Simulation summary

- intermetallic VMo [Cmmm]: r2SCAN V/N 14 A^3/atom
- Ba2Pd3 [Cmcm]: r2SCAN net magnetization 0.0 μ_B/atom
- BiSb₃Te₆ [R3̄m], Br interstitial: the study of a defect (r2SCAN+rVV10, against HSE06's band edges) energy of formation of the defect with the Fermi energy at the gap centre, in the growth limit that favours it 2.05 eV, formation energy of the interstitial with the Fermi level at midgap, referenced to the pure element 0.97 eV
- ZrSi₂ (zirconium silicide) [Cmcm], dilute Sn impurity: r2SCAN enthalpy of solution of Sn 0.65 eV, ΔH_sol(Sn) at saturation 0.65 eV, misfit volume of Sn 9.0 Å3
- PdGeS [Pca2₁]: r2SCAN+rVV10 formation energy -0.5 eV per atom
- ordered In₀.₅Al₀.₅O [R3̄m]: r2SCAN shear modulus μ 101 GPa, elastic modulus (E) 253 GPa
- Ba₂SmNbO₆ (barium samarium niobium oxide) [Fm3̄m]: r2SCAN bulk modulus B 145 GPa
- intermetallic LaMg₄Pd₂ [P4₂/mnm]: RPBE RPBE-calculated hydrogen adsorption energy ΔE_H* -0.56 eV
- LiAs (lithium arsenide) [P2₁/c]: r2SCAN lowest antisite pair formation energy 1.81 eV
- ZnScGaO4 [R3m]: r2SCAN bulk modulus B 185 GPa
- Ba₇SrCu₁₆O₁₆ (barium strontium copper oxide) [I4̄2m]: Slack's formula on r2SCAN's elastic constants phonon thermal conductivity at T = 300 K (Slack model) 0.4 W/(m·K)
- Ba₂CoO₄ (barium cobalt oxide) [P2₁/c]: r2SCAN+U net magnetization 0.0 μ_B/atom
- Sr₃Ga₂O₆ (strontium gallium oxide) [I4/mmm], F interstitial: the study of a defect (r2SCAN, against HSE06's band edges, with one trapped carrier's self-interaction removed) energy of formation of the defect with the Fermi energy at the gap centre, in the growth limit that favours it 0.56 eV, E_f(F_i) at EF = E_VBM + Eg/2 with μ_F at its elemental value -3.66 eV
- wurtzstannite Cu₂CdGeS₄: DD-r2SCANH with spin-orbit coupling computed bandgap energy 1.8 eV; vs experiment: band gap = 2.05 eV (orthorhombic wurtzite-like, quoted from earlier experiment)
- ordered RhIn₀.₇₅Ga₀.₂₅ [P4/mmm]: r2SCAN V/N 16 A^3/atom
- La₂₄MgTi₇O₄₈ (lanthanum magnesium titanium oxide) [Cm]: HSE06 computed bandgap energy 1.3 eV